Simulation summary

- LuMo<sub>5</sub> [P4/mmm], +1% [100] uniaxial strain: hybrid DFT (HSE06) D(E) averaged from about 0.2 eV below to about 0.2 eV above E<sub>F</sub> 0.622 states/eV per atom, E(ε) − E(0) 1.618 meV per atom, stress along the uniaxial loading direction (positive for tension) 3.121 GPa
- TaW2 [Fd-3m]: TPSS D(E) averaged from about 0.2 eV below to about 0.2 eV above E<sub>F</sub> 0.891 states/eV per atom
- CaCu<sub>2</sub>O<sub>3</sub> [Cmmm]: hybrid DFT (HSE06) D(E) averaged from about 0.2 eV below to about 0.2 eV above E<sub>F</sub> 0.236 states/eV per atom, polycrystalline shear modulus in the Voigt-Reuss-Hill approximation 49.29 GPa, isotropic Young's modulus in the Voigt–Reuss–Hill (VRH) scheme 129.4 GPa, ν<sub>H</sub> 0.313, longitudinal wave velocity of the polycrystalline aggregate 6.038 km/s, transverse elastic wave velocity in the polycrystal 3.151 km/s
- CaPd<sub>2</sub>Sn [R-3m], +4.5% [1-100] uniaxial strain: DFT (r2SCAN) D(E) averaged from about 0.2 eV below to about 0.2 eV above E<sub>F</sub> 0.477 states/eV per atom, average v<sub>F</sub> 7.326 10⁵ m/s, stress along the uniaxial loading direction (positive for tension) 4.213 GPa
- Mo<sub>4</sub>W [R-3m]: PBEsol+SOC D(E) averaged from about 0.2 eV below to about 0.2 eV above E<sub>F</sub> 0.566 states/eV per atom
- PtAs [P-3m1]: hybrid DFT (HSE06) D(E) averaged from about 0.2 eV below to about 0.2 eV above E<sub>F</sub> 0.332 states/eV per atom, average v<sub>F</sub> 10.09 10⁵ m/s
- SbAlB2P4 [Pm]: DFT-PBEsol D(E) averaged from about 0.2 eV below to about 0.2 eV above E<sub>F</sub> 0.176 states/eV per atom
- CrCu<sub>2</sub>Pd [P4/mmm]: LDA+SOC D(E) averaged from about 0.2 eV below to about 0.2 eV above E<sub>F</sub> 0.679 states/eV per atom, largest local magnetic moment (spin contribution) 3.231 μB, maximum magnitude of the site-projected orbital moment 0.009 μB
- YLuAgO2 [I4mm]: DFT (r2SCAN) D(E) averaged from about 0.2 eV below to about 0.2 eV above E<sub>F</sub> 0.170 states/eV per atom
- Al<sub>2</sub>Mn [P6/mmm]: DFT (LDA) (remark: not the ground state) D(E) averaged from about 0.2 eV below to about 0.2 eV above E<sub>F</sub> 0.724 states/eV per atom, average v<sub>F</sub> 2.714 10⁵ m/s, largest local magnetic moment (spin contribution) 0.000 μB, spin polarization near E<sub>F</sub> -41.17 %
- PdSbSr [P-6m2]: DFT (r2SCAN) D(E) averaged from about 0.2 eV below to about 0.2 eV above E<sub>F</sub> 0.504 states/eV per atom, average v<sub>F</sub> 6.092 10⁵ m/s
- CuPd<sub>2</sub>Sc [P4/mmm]: WC D(E) averaged from about 0.2 eV below to about 0.2 eV above E<sub>F</sub> 0.378 states/eV per atom, average v<sub>F</sub> 2.566 10⁵ m/s
- AgAl<sub>7</sub>La<sub>2</sub> [P-4m2]: DFT-PBEsol D(E) averaged from about 0.2 eV below to about 0.2 eV above E<sub>F</sub> 0.306 states/eV per atom, polycrystalline shear modulus in the Voigt-Reuss-Hill approximation 38.09 GPa, isotropic Young's modulus in the Voigt–Reuss–Hill (VRH) scheme 98.22 GPa, elastic stiffness c11 117.0 GPa, elastic stiffness c12 46.11 GPa, elastic stiffness c13 61.05 GPa
- C<sub>4</sub>TaTi<sub>2</sub>W [R3m]: hybrid DFT (HSE06) D(E) averaged from about 0.2 eV below to about 0.2 eV above E<sub>F</sub> 0.272 states/eV per atom
- palladium cobalt oxide delafossite: DFT-PBEsol D(E) averaged from about 0.2 eV below to about 0.2 eV above E<sub>F</sub> 0.163 states/eV per atom, average v<sub>F</sub> 5.265 10⁵ m/s, free-carrier plasma energy averaged over all directions 3.571 eV, Drude ħω_p (ab-plane component) 4.368 eV, directionally averaged resistivity–mean free path product 22.57 10⁻¹⁶ Ω m², in-plane ρλ product 15.10 10⁻¹⁶ Ω m²; vs lab value: plasma energy = 4.13 eV (in the basal plane, at 295 K, from the optical conductivity, on a single crystal)
- MnMoTa<sub>8</sub> [P-1], P = 10 GPa: DFT (r2SCAN) D(E) averaged from about 0.2 eV below to about 0.2 eV above E<sub>F</sub> 0.842 states/eV per atom